Calculated properties

cubic SnGeO₄ (F4̄3m, #216); LDA; E_form -1.5 eV/atom
monoclinic Co₂PdPtGe₄ (Pm, #6); PBEsol (remark: doubtful: it includes the strain energy of another functional's geometry); E_form -0.4 eV/atom
trigonal Bi₂Y₂SbCl (P3m1, #156); optB88-vdW (remark: doubtful: it includes the strain energy of another functional's geometry); E_form -0.7 eV/atom
NiMn6SnO12 (Cm); PBE+U; E_form -1.8 eV/atom
L10 MnPd (P4/mmm); LDA (remark: doubtful: it includes the strain energy of another functional's geometry); E_form 0.1 eV/atom
trigonal AlGaInAs₃ (P3m1, #156); optB88-vdW; E_form -0.4 eV/atom
trigonal GeC₅ (P3m1, #156); r2SCAN; E_form 0.8 eV/atom
trigonal Lu₃LaO₆ (P3m1, #156); r2SCAN (remark: doubtful: it includes the strain energy of another functional's geometry); E_form -3.8 eV/atom
rhombohedral MoTi₄C₅ (R3̄m, #166); PET-OMat-S (machine-learned potential); E_form -0.7 eV/atom
cubic Pd₃Mg₃As₄ (P4̄3m, #215); PET-OMat-S (machine-learned potential); E_form -0.3 eV/atom
rhombohedral GaB₄P₄As (R3m, #160); PBEsol; E_form -0.2 eV/atom
roquesite (copper indium sulfide); PBEsol (remark: doubtful: it includes the strain energy of another functional's geometry); E_form -0.5 eV/atom; vs measured: formation enthalpy = -221.7 kJ/mol
ZrTi2VSi4 (Pmm2); LDA; E_form -0.5 eV/atom
cubic SrZrO3 (Pm-3m); PBEsol; E_form -3.3 eV/atom; vs measured: SrZrO3 (Pnma): formation enthalpy = -1767.3 kJ/mol (298 K)
hexagonal TaSTe (P6̄m2, #187); rev-vdW-DF2 (remark: doubtful: it includes the strain energy of another functional's geometry); E_form -0.7 eV/atom
rhombohedral CuPF₄ (R3̄m, #166); PBE; E_form -1.3 eV/atom